Computed values

- monoclinic F4 Sb1 Tl1 in No. 5, (001) in-plane biaxial strain of +2%: MACE-MPA-0 (machine-learned potential) average volume per atom 24 A^3/atom [experimental value: unstrained F4 Sb1 Tl1 (P21/c): volume = 18.04 Å³/atom (diffraction)]
- BaGa2O4 in Fd-3m: r2SCAN+D4 directional harmonic mean hole mass ⟨1/m_h*⟩⁻¹ 1.836 m_0, ω_max(Γ) of the simulation cell 715.5 cm-1
- tetragonal Nb1 Pt3 in No. 139: PET-OMat-S (machine-learned potential) lowest zone-center optical phonon frequency (negative if imaginary) 111.0 cm-1
- tetragonal Au3 Cu1 Hf2 in No. 99: MACE-MPA-0 (machine-learned potential) formation enthalpy -0.5 eV per atom
- trigonal Al1 Ga5 P6 in No. 157: DFT (r2SCAN) (remark: without LO-TO splitting) highest optical phonon frequency at Γ 435 cm-1
- hexagonal N2 V1 W1 in No. 174: rev-vdW-DF2 (remark: doubtful: it includes the strain energy of another functional's geometry) formation enthalpy -0.9 eV per atom
- BeZnTe2 in P3m1, -2.25% biaxial strain in the (0001) plane, other dimensions held: DFT-PBEsol computed direct band gap 1.901 eV
- trigonal Hg1 Pb1 Se1 in No. 156: optPBE-vdW (remark: doubtful: it relaxed to a cell whose proportions differ from the given one's by over 8%) electron effective mass 0.24 m_0